Calculated properties

formula & symmetry & case & functional & result & lab value \\
\hline
tetragonal YC$_2$ & - & - & DFT (PBEsol) & unit-cell edge length a 3.624 Å; c lattice constant 6.150 Å; mass density 4.644 g/cc; mean NN distance 1.675 Å & a = 3.664, c = 6.169 Å (diffraction), density = 4.53 g/cm³ (tetragonal, theoretical) \\
Zr$_2$WHfSi$_4$ & Pm & - & DFT (PBEsol) & unit-cell edge length a 5.140 Å; unit-cell edge length b 3.767 Å; c lattice constant 6.691 Å; mass density 8.425 g/cc; mean NN distance 2.541 Å; angle β between the conventional lattice vectors a and c 91.12 deg & - \\
ordered Sn$_{0.2}$Si$_{0.8}$C & Imm2 & - & r2SCAN meta-GGA & unit-cell edge length a 3.166 Å; unit-cell edge length b 15.91 Å; c lattice constant 4.490 Å; mass density 4.275 g/cc; mean NN distance 1.904 Å & - \\
Sn$_3$PbBa$_2$O$_9$ & P4/mmm & P = 5 GPa & r2SCAN meta-GGA & unit-cell edge length a 4.079 Å; c lattice constant 12.23 Å; mass density 8.014 g/cc; mean NN distance 2.203 Å; shortest Ba–neighbor distance in the first coordination shell 2.884 Å; longest Ba bond length in the first coordination shell 2.897 Å & - \\
Ni$_6$HfGe$_3$Si$_3$ & P$\bar{6}$m2 & - & DFT (PBEsol) & unit-cell edge length a 4.966 Å; c lattice constant 7.658 Å; mass density 8.454 g/cc; mean NN distance 2.402 Å; shortest Si–neighbor distance in the first coordination shell 2.365 Å; longest Si bond length in the first coordination shell 2.618 Å & - \\
SbGaS$_2$Te & Imm2 & P = 1 GPa & r2SCAN meta-GGA & unit-cell edge length a 7.159 Å; unit-cell edge length b 8.879 Å; c lattice constant 9.288 Å; mass density 4.311 g/cc; mean NN distance 2.437 Å; shortest Sb–neighbor distance in the first coordination shell 2.531 Å & - \\
IrNb$_3$ & Pm$\bar{3}$n & - & r2SCAN meta-GGA & unit-cell edge length a 5.147 Å; mass density 11.47 g/cc; mean NN distance 2.649 Å; shortest Ir–neighbor distance in the first coordination shell 2.877 Å; longest Ir bond length in the first coordination shell 2.877 Å & a = 5.135 Å (A15), density = 11.52 g/cm³ \\
NbRuSr$_2$O$_6$ & I4/m & +1.5% isotropic strain within the (001) plane & DFT (PBE) & unit-cell edge length a 5.731 Å; c lattice constant 7.966 Å; mass density 5.905 g/cc; mean NN distance 2.141 Å; shortest Ru–neighbor distance in the first coordination shell 2.008 Å; longest Ru bond length in the first coordination shell 2.056 Å & - \\
AsI$_3$ & R$\bar{3}$ & uniaxial strain ∥ [1$\bar{1}$00]: +1% & r2SCAN+D3(BJ) & unit-cell edge length a 7.244 Å; c lattice constant 20.64 Å; mass density 4.866 g/cc; mean NN distance 2.665 Å; shortest As–neighbor distance in the first coordination shell 2.665 Å; longest As bond length in the first coordination shell 3.234 Å & unstrained AsI3 (hexagonal, R-3): density = 4.73 g/cm³ (298 K); unstrained AsI3 (rhombohedral molecular, R-3): a = 7.208, c = 21.415 Å (300 K, hexagonal setting, synchrotron powder XRD) \\
TiZr$_2$HfO$_8$ & Pm & -2.25% isotropic strain within the (100) plane & DFT (PBEsol) & unit-cell edge length a 5.376 Å; unit-cell edge length b 3.331 Å; c lattice constant 7.408 Å; mass density 6.896 g/cc; mean NN distance 2.003 Å; shortest Ti–neighbor distance in the first coordination shell 1.919 Å & - \\
ordered W$_{0.75}$Mo$_{0.25}$O$_3$ & Cm & uniaxial strain ∥ [100]: -2.4% & r2SCAN meta-GGA & unit-cell edge length a 10.47 Å; unit-cell edge length b 10.80 Å; c lattice constant 3.949 Å; mass density 6.243 g/cc; mean NN distance 1.785 Å; shortest Mo–neighbor distance in the first coordination shell 1.719 Å & - \\
ZrTa2NbN4 & Cmmm & at 3 GPa & r2SCAN meta-GGA & unit-cell edge length a 6.249 Å; unit-cell edge length b 8.857 Å; c lattice constant 3.148 Å; mass density 11.47 g/cc; mean NN distance 2.209 Å; shortest N–neighbor distance in the first coordination shell 2.201 Å & - \\
hexagonal Rb3Sb & P63/mmc & -1.2% biaxial strain in the (0001) plane & DFT (PBEsol) & unit-cell edge length a 6.213 Å; c lattice constant 11.17 Å; mass density 3.363 g/cc; mean NN distance 3.650 Å; shortest Sb–neighbor distance in the first coordination shell 3.587 Å; longest Sb bond length in the first coordination shell 4.046 Å & unstrained Rb3Sb (Na3As type, P63/mmc): a = 6.29, c = 11.17 Å; unstrained Rb3Sb (cubic): density = 3.64 g/cm³ (X-ray density) \\
YLaO$_3$ & P3m1 & uniaxial strain ∥ [0001]: +1.5% & DFT (PBEsol) & unit-cell edge length a 3.766 Å; c lattice constant 6.001 Å; mass density 6.214 g/cc; mean NN distance 2.311 Å; shortest La–neighbor distance in the first coordination shell 2.325 Å; avg. transverse strain ε$_T$ -0.356 % & - \\
Nb2O5 & Pbam & - & r2SCAN meta-GGA & unit-cell edge length a 5.489 Å; unit-cell edge length b 12.37 Å; c lattice constant 3.546 Å; mass density 3.667 g/cc; mean NN distance 1.847 Å; shortest Nb–neighbor distance in the first coordination shell 1.793 Å & Nb2O5 (phase not stated): density = 4.6 g/cm³ (given as specific gravity) \\
orthorhombic SiS$_2$ & Ibam & - & PBE+D3(BJ) & unit-cell edge length a 5.391 Å; unit-cell edge length b 9.546 Å; c lattice constant 5.520 Å; mass density 2.156 g/cc; mean NN distance 2.140 Å; min. NN distance for Si 2.140 Å & a = 5.564 Å (structure determination, on the paper's own axes), density = 2.02 g/cm³ (orthorhombic) \\
NiPdFe$_2$ & Pmm2 & - & DFT (PBEsol) & unit-cell edge length a 2.583 Å; unit-cell edge length b 4.172 Å; c lattice constant 4.489 Å; mass density 9.502 g/cc; mean NN distance 2.525 Å & - \\
GeSn$_2$N$_4$ & P2$_1$/m & uniaxial strain ∥ [001]: -2% & DFT (PBEsol) & unit-cell edge length a 8.547 Å; unit-cell edge length b 3.318 Å; c lattice constant 8.434 Å; mass density 5.771 g/cc; mean NN distance 1.920 Å; shortest N–neighbor distance in the first coordination shell 1.827 Å & - \\
BaSrZr2O6 & P4/mmm & at 3 GPa & r2SCAN meta-GGA & unit-cell edge length a 5.876 Å; c lattice constant 4.153 Å; mass density 5.830 g/cc; mean NN distance 2.247 Å; shortest Ba–neighbor distance in the first coordination shell 2.938 Å; longest Ba bond length in the first coordination shell 2.955 Å & - \\
half-Heusler CoTiAs & - & P = 2.5 GPa & DFT (PBEsol) & unit-cell edge length a 5.513 Å; mass density 7.202 g/cc; mean NN distance 2.387 Å; shortest Co–neighbor distance in the first coordination shell 2.387 Å; longest Co bond length in the first coordination shell 2.387 Å; ΔV/V$_0$ -1.317 % & - \\
WTiGe & P$\bar{6}$2m & P = 6 GPa & r2SCAN meta-GGA & unit-cell edge length a 6.973 Å; c lattice constant 3.262 Å; mass density 11.04 g/cc; mean NN distance 2.573 Å; shortest W–neighbor distance in the first coordination shell 2.475 Å; longest W bond length in the first coordination shell 2.587 Å & - \\
W3Mo2 & Fmmm & - & DFT (PBEsol) & unit-cell edge length a 3.145 Å; unit-cell edge length b 4.452 Å; c lattice constant 22.25 Å; mass density 15.85 g/cc; mean NN distance 2.718 Å; shortest Mo–neighbor distance in the first coordination shell 2.712 Å & - \\
ordered NbAs$_{0.5}$P$_{0.5}$ & Pc & -3% isotropic strain within the (001) plane & DFT (PBEsol) & unit-cell edge length a 4.639 Å; unit-cell edge length b 9.268 Å; c lattice constant 6.344 Å; mass density 7.631 g/cc; mean NN distance 2.492 Å; shortest As–neighbor distance in the first coordination shell 2.523 Å & - \\
alpha-B & R-3m & - & r2SCAN meta-GGA & unit-cell edge length a 4.900 Å; c lattice constant 12.52 Å; mass density 2.483 g/cc; mean NN distance 1.720 Å; shortest B–neighbor distance in the first coordination shell 1.667 Å; longest B bond length in the first coordination shell 2.014 Å & a = 4.909, c = 12.57 Å (alpha-rhombohedral, single crystal, 90 K, hexagonal setting, single-crystal X-ray diffraction); B (black): density = 2.34 g/cm³ \\
Mo$_2$Nb$_2$Ta$_2$C$_3$ & C2/m & -1.5% isotropic strain within the (001) plane & DFT (PBEsol) & unit-cell edge length a 10.89 Å; unit-cell edge length b 3.035 Å; c lattice constant 7.208 Å; mass density 11.08 g/cc; mean NN distance 2.126 Å; shortest Mo–neighbor distance in the first coordination shell 2.116 Å & - \\
AlGa$_3$N$_2$P$_2$ & P3m1 & - & DFT (PBEsol) & unit-cell edge length a 3.480 Å; c lattice constant 11.65 Å; mass density 4.433 g/cc; mean NN distance 2.062 Å & - \\
SnHfS$_4$ & P3m1 & - & r2SCAN+D3(BJ) & unit-cell edge length a 3.639 Å; c lattice constant 11.89 Å; mass density 5.181 g/cc; mean NN distance 2.551 Å; shortest S–neighbor distance in the first coordination shell 2.538 Å; longest S bond length in the first coordination shell 2.563 Å & - \\
VTiZrN & P$\bar{6}$m2 & -1% isotropic strain within the (0001) plane & DFT (PBEsol) & unit-cell edge length a 2.979 Å; c lattice constant 14.32 Å; mass density 6.159 g/cc; mean NN distance 2.310 Å; shortest Zr–neighbor distance in the first coordination shell 2.232 Å; longest Zr bond length in the first coordination shell 2.232 Å & - \\
CrFeO3 & R-3 & +2.4% uniaxial strain along [0001] & DFT (PBE) & unit-cell edge length a 4.997 Å; c lattice constant 14.05 Å; mass density 5.110 g/cc; mean NN distance 1.943 Å; shortest O–neighbor distance in the first coordination shell 1.940 Å; longest O bond length in the first coordination shell 2.264 Å & unstrained CrFeO3 (R-3c): density = 5 g/cm³ \\
Sc$_2$Ge$_2$Te$_5$ & P$\bar{3}$m1 & -0.75% isotropic strain within the (0001) plane & rev-vdW-DF2 & unit-cell edge length a 4.137 Å; c lattice constant 17.16 Å; mass density 5.701 g/cc; mean NN distance 2.908 Å; shortest Sc–neighbor distance in the first coordination shell 2.837 Å; longest Sc bond length in the first coordination shell 3.057 Å & - \\
InLiOTe & Pmm2 & -0.8% isotropic strain within the (001) plane & DFT-LDA & unit-cell edge length a 3.678 Å; unit-cell edge length b 4.029 Å; c lattice constant 5.421 Å; mass density 5.485 g/cc; mean NN distance 2.251 Å; shortest O–neighbor distance in the first coordination shell 2.087 Å & - \\
Cu$_3$MnRb$_4$F$_{12}$ & Amm2 & - & PBE+U & unit-cell edge length a 4.193 Å; unit-cell edge length b 8.370 Å; c lattice constant 16.76 Å & - \\